{"compound": "CeMnCl6", "space_group": "C2/m", "method": "HSE06", "calculated least direct gap [eV]": 1.97}
{"compound": "BaAg2Pa2S7", "space_group": "I4/mmm", "method": "HSE06", "calculated least direct gap [eV]": 1.23, "calculated band gap with spin-orbit coupling [eV]": 0.84, "calculated least direct gap with spin-orbit coupling [eV]": 1.00}
{"compound": "Sr2CdZrS5", "space_group": "Cmc2_1", "method": "HSE06", "calculated least direct gap [eV]": 2.02, "calculated band gap with spin-orbit coupling [eV]": 1.96}
{"compound": "silver indium tungsten oxide", "space_group": "C2/c", "method": "HSE06", "calculated least direct gap [eV]": 3.37, "calculated band gap with spin-orbit coupling [eV]": 3.24, "calculated least direct gap with spin-orbit coupling [eV]": 3.31, "measured": "AgInW2O8 (phase not stated): band gap = 3.12 eV; AgInW2O8 (P2/c): band gap = 3.12 eV (nanostructure, UV-vis diffuse reflectance)"}
{"compound": "C16H15NO5S", "space_group": "P-1", "method": "r²SCAN+rVV10", "calculated least direct gap [eV]": 2.83}
{"compound": "K2PrErSe4", "space_group": "P2/m", "method": "HSE06", "remark": "4f levels left out", "calculated least direct gap [eV]": 2.62}
{"compound": "Ba3CeSn2O9", "space_group": "P-3m1", "method": "HSE06", "calculated least direct gap [eV]": 3.99, "calculated band gap with spin-orbit coupling [eV]": 3.98, "calculated least direct gap with spin-orbit coupling [eV]": 3.98}
{"compound": "Mo2O2(PO4)(P2O7)", "space_group": "P-1", "method": "HSE06", "calculated least direct gap [eV]": 1.44}
{"compound": "CsK2BO3", "space_group": "Pmmn", "method": "HSE06", "calculated least direct gap [eV]": 4.57, "calculated band gap with spin-orbit coupling [eV]": 4.45}
{"compound": "orthophosphoric acid", "space_group": "P2_1/c", "method": "HSE06", "calculated least direct gap [eV]": 8.00, "calculated band gap with spin-orbit coupling [eV]": 8.00}
{"compound": "KGdTe2", "space_group": "R-3m", "method": "HSE06", "calculated least direct gap [eV]": 1.94, "calculated band gap with spin-orbit coupling [eV]": 1.67}
{"compound": "behoite (beryllium dihydroxide)", "method": "HSE06", "calculated least direct gap [eV]": 7.48, "calculated band gap with spin-orbit coupling [eV]": 7.48}
{"compound": "C12H12CuN10O2", "space_group": "P2_1/c", "method": "HSE06", "calculated least direct gap [eV]": 4.09}
{"compound": "Sr3P2F", "space_group": "C2/c", "method": "HSE06", "calculated least direct gap [eV]": 2.22, "calculated band gap with spin-orbit coupling [eV]": 2.08}
{"compound": "wesselsite (strontium copper tetrasilicate)", "method": "HSE06", "calculated least direct gap [eV]": 5.38}
{"compound": "BaCaMnTe3", "space_group": "Cmcm", "method": "HSE06", "calculated least direct gap [eV]": 2.18, "calculated band gap with spin-orbit coupling [eV]": 1.84}
{"compound": "NaVI4", "space_group": "P-1", "method": "HSE06", "calculated least direct gap [eV]": 1.63, "calculated band gap with spin-orbit coupling [eV]": 1.11}
{"compound": "FrCmSe2", "space_group": "R-3m", "method": "HSE06", "calculated least direct gap [eV]": 2.64, "calculated band gap with spin-orbit coupling [eV]": 2.39}
{"compound": "Sr2MgOsO6", "space_group": "I4/m", "method": "HSE06", "calculated least direct gap [eV]": 0.15}
{"compound": "C10H12ClNO2", "space_group": "P-1", "method": "HSE06", "calculated least direct gap [eV]": 4.15, "calculated band gap with spin-orbit coupling [eV]": 4.15}
{"compound": "Na3Sc3TeS8", "space_group": "R-3m", "method": "HSE06", "calculated least direct gap [eV]": 2.56, "calculated band gap with spin-orbit coupling [eV]": 2.22, "calculated least direct gap with spin-orbit coupling [eV]": 2.49}
{"compound": "K3AlSe3", "space_group": "P21/c", "method": "HSE06", "calculated least direct gap [eV]": 3.68, "calculated band gap with spin-orbit coupling [eV]": 3.50}
{"compound": "Ca2AgWO6", "space_group": "P1", "method": "HSE06", "calculated least direct gap [eV]": 1.91, "calculated band gap with spin-orbit coupling [eV]": 1.83}
{"compound": "Rb3Ho2TmTe6", "space_group": "C2/m", "method": "HSE06", "remark": "4f levels left out", "calculated least direct gap [eV]": 2.67}